Computed values

r²SCAN gives MgPb₃Se₄ [P4̄3m] a hole conductivity effective mass (directional harmonic mean) of 0.529 m_e.
GGA-PBEsol predicts that Ba₄SbI₅ [Immm] (remark: doubtful) has a hole conductivity effective mass (directional harmonic mean) of 0.556 m_e.
r2SCAN+D3(BJ) gives C₆H₆O₄ [P2₁] (remark: doubtful: the cell isn't fully relaxed) a hole conductivity effective mass (directional harmonic mean) of 3.948 m_e.
rVV10 gives SrPbSCl₂ [P2/m] a hole conductivity effective mass (directional harmonic mean) of 1.504 m_e, a modulus of rigidity (Hill average) of 12.39 GPa, an E_Hill of 32.00 GPa and a Poisson's ratio from the Hill-averaged bulk and shear moduli of 0.291.
GGA-PBEsol gives CaOF [C2/m] (remark: doubtful) a hole conductivity effective mass (directional harmonic mean) of 7.608 m_e.
LDA predicts that Pb₂Mg₂SSe₃ [P4mm] ((110) biaxial strain, ε_∥ = +3%, ε_⊥ = 0) has a hole conductivity effective mass (directional harmonic mean) of 0.262 m_e, a strain energy E_s of 18.47 meV/atom and a half-trace of the in-plane stress tensor (compression negative) of 3.775 GPa.
r²SCAN gives InSiO₃ [P3̄1m] (uniaxially strained by -2% along [11̄00]) a hole conductivity effective mass (directional harmonic mean) of 1.011 m_e, a strain energy E_s of 3.606 meV/atom and an axial stress under uniaxial loading (tensile positive) of -4.073 GPa.
GGA-PBEsol gives MgB₂S₄ [I4/m] a hole conductivity effective mass (directional harmonic mean) of 0.623 m_e, a modulus of rigidity (Hill average) of 27.04 GPa, an E_Hill of 66.40 GPa, an elastic constant C11 of 67.83 GPa and an elastic constant C12 of 20.44 GPa.
PBEsol+SOC gives Na₃ScCl₆ [R3] (remark: doubtful) a hole conductivity effective mass (directional harmonic mean) of 1.620 m_e.
rVV10 gives C12H8O4S4 [C2221] (remark: doubtful) a hole conductivity effective mass (directional harmonic mean) of 8.529 m_e.
PBEsol+U+SOC predicts that LaOH [F4̄3m] has a hole conductivity effective mass (directional harmonic mean) of 1.383 m_e.
r²SCAN predicts that K2MnS2 [Ibam] (-0.75% uniaxial strain along [100]) has a hole conductivity effective mass (directional harmonic mean) of 1.145 m_e, a max. atomic spin moment m_s of 4.342 μ_B, a strain energy E_s of 0.138 meV/atom and an axial stress under uniaxial loading (tensile positive) of -0.183 GPa. Experiment gives unstrained K2MnS2 (orthorhombic K2MnS2 type, Ibam) an ordered moment of 2.279 μB (single crystal, for Mn, 4 K, single-crystal neutron diffraction).
r2SCAN+D3(BJ) gives C₁₀H₂I₂O₂S₂ [P2₁/c] (under 3 GPa pressure) a hole conductivity effective mass (directional harmonic mean) of 1.269 m_e.
r²SCAN predicts that SrZnGeSe₄ [Ama2] has a hole conductivity effective mass (directional harmonic mean) of 0.803 m_e.
r²SCAN predicts that ordered PbS₀.₂₅Te₀.₇₅ [R3̄m] (+3% biaxial strain parallel to (0001)) has a hole conductivity effective mass (directional harmonic mean) of 0.149 m_e, a strain energy E_s of 11.39 meV/atom and a half-trace of the in-plane stress tensor (compression negative) of 1.824 GPa.
r²SCAN gives PX-phase lead titanate a hole conductivity effective mass (directional harmonic mean) of 1.107 m_e.
mTASK predicts that Be2BO3H [R-3c] (-1.5% biaxial strain in the (0001) plane) has a hole conductivity effective mass (directional harmonic mean) of 1.699 m_e.
AM05+U predicts that Ba₂CePuO₆ [Fm3̄m] has a hole conductivity effective mass (directional harmonic mean) of 1.640 m_e and a max. atomic spin moment m_s of 4.245 μ_B.
GGA-PBEsol predicts that Zn₃CdGa₂N₂O₄ [P1] (uniaxially strained by +0.75% along [100]) has a hole conductivity effective mass (directional harmonic mean) of 0.402 m_e, a strain energy E_s of 0.396 meV/atom and an axial stress under uniaxial loading (tensile positive) of 1.489 GPa.
GGA-PBEsol predicts that Ba₂ZnF₆ [I4/mmm] ((110) biaxial strain, ε_∥ = -3%, ε_⊥ = 0) (remark: doubtful) has a hole conductivity effective mass (directional harmonic mean) of 4.057 m_e.
LDA predicts that Sc₂H₂FBr₃ [P3m1] has a hole conductivity effective mass (directional harmonic mean) of 1.377 m_e.
GGA-PBEsol predicts that Ca₂LaNaSe₄ [Cmmm] (fixed Ca₂LaAgSe₄ cell) has a hole conductivity effective mass (directional harmonic mean) of 0.538 m_e.
GGA-PBEsol gives Zr₂SiGeO₈ [Pmma] a hole conductivity effective mass (directional harmonic mean) of 1.796 m_e.
WC gives BaCdNH [P6₃mc] a hole conductivity effective mass (directional harmonic mean) of 1.128 m_e and a 50th-percentile optical transition energy of 3.984 eV.